formula & space group & system & theory & remark & computed band gap [eV] & measured \\
\hline
Rb$_2$Pd$_3$Se$_4$ (010) surface & Fddd, orthorhombic & 5.7 Å film & revPBE & - & 0.00 & - \\
zinc-blende GaN (110) surface & - & 20.7 Å film & HSE06@PBE & - & 2.82 & bulk GaN (sphalerite, F-43m): band gap = 3.27 eV \\
MnP-type CrP (001) surface & - & 11.9 Å film & PBEsol & doubtful & 0.00 & - \\
In$_3$PAsSb (100) surface & Imm2, orthorhombic & 10.9 Å film & PBEsol & - & 0.51 & - \\
wurtzite SiC & - & - & HSEsol & - & 3.14 & band gap = 3.2 eV (2H) \\
SnGeCSi9 & Cm & - & PBE & - & 0.00 & - \\
zinc-blende GaSb & F-43m & (110) surface, 17.1 Å film & WC & - & 0.42 & bulk GaSb (zincblende, F-43m): band gap = 0.73 eV (300 K) \\
RuRhCoAl$_3$ & Amm2, orthorhombic & - & PBE & - & 0.00 & - \\
Cu3Si & - & (100) film, about 7 Å thick, with Au for the outermost Cu & PBEsol & - & 0.00 & - \\
SnSi2O6 & C2 & - & r2SCAN+D3(BJ)-ATM & - & 4.11 & - \\
PtCuSn$_2$ (010) surface & Pnnm, orthorhombic & 14.1 Å film & LDA & - & 0.00 & - \\
Ge2N2O & Cmc21 & - & HSE06@PBE & - & 3.97 & - \\
CdSnO3 & C2/m & (100) surface, 11.6 Å film & HSE06@PBE & - & 2.14 & bulk CdSnO3 (Pnma): band gap = 3.0 eV (powder) \\
BeSiP2 & R3m & (11-20) surface, 7.2 Å film & PBEsol & - & 0.44 & - \\
Si2CN4 & Aea2 & (100) surface, 8.3 Å film & PBE+D3 & - & 3.61 & - \\
rhombohedral In$_2$O$_3$ (0001) surface & - & 4.9 Å film & HSE06@PBE & - & 2.60 & bulk In2O3 (corundum (α), R-3c): optical gap = 3.7 eV \\
In$_2$AlP$_3$ & I-4m2, tetragonal & - & HSE06@PBE & - & 2.11 & - \\
Pb3Bi5SbTe12 & - & sheet & r2SCAN & - & 1.26 & - \\
TaRu3 & Pm-3m & (111) surface, 8.9 Å film & WC & - & 0.00 & - \\
CuInP$_2$Se$_6$ & P-31c, trigonal & two-dimensional crystal, 1 layer & PBE+D3(BJ) & - & 0.61 & - \\
Hf$_3$S$_5$Se & R3, rhombohedral & two-dimensional crystal, 1 layer & PBEsol & - & 1.08 & bulk Hf3S5Se (alloy, P-3m1): band gap = 1.73 eV (300 K, optical absorption edge) \\
2H-WTe$_2$ & - & - & vdW-DF2 & - & 0.91 & WTe2 (Pmn21): band gap = 0.07 eV (nanostructure, 1 layer, micro-focus laser ARPES at 30-40 K) \\
LiZn$_3$ (0001) surface & P6$_3$/mmc, hexagonal & 4.4 Å film & PBEsol & - & 0.00 & - \\
ZnTe & - & (10-10)-oriented film, about 7 Å thick & HSE06@PBE & - & 2.61 & - \\
TaGeSi (0001) surface & P3$_2$12, trigonal & 6.7 Å film & r2SCAN & - & 0.00 & bulk TaGeSi (phase not stated): band gap = 0 eV (metallic, no gap) \\
CoNi$_2$PdSi$_8$ & Pmm2, orthorhombic & - & LDA & - & 0.00 & - \\
TiS$_2$ (110) surface & I-42d, tetragonal & 5.7 Å film & HSE03 & - & 1.65 & bulk TiS2 (1T, P-3m1): band gap = 0.17 eV \\
PbSnSe2 & P4/nmm & (100) surface, 4.3 Å film & SCAN & - & 1.51 & - \\
NiPdGe2 & Pmn21 & - & optB86b-vdW & - & 0.00 & - \\
TaTiC$_2$ (110) surface & P4/mmm, tetragonal & 11.0 Å film & PBEsol & - & 0.00 & - \\
Bi$_3$SbS$_2$Te$_4$ & Cm, monoclinic & two-dimensional crystal, 2 layers & r2SCAN+D3(BJ) & - & 0.71 & - \\
B20 PtAl & P2$_1$3, cubic & - & PBEsol & - & 0.00 & band gap = 0 eV (cubic chiral B20 (FeSi type), metallic, no gap) \\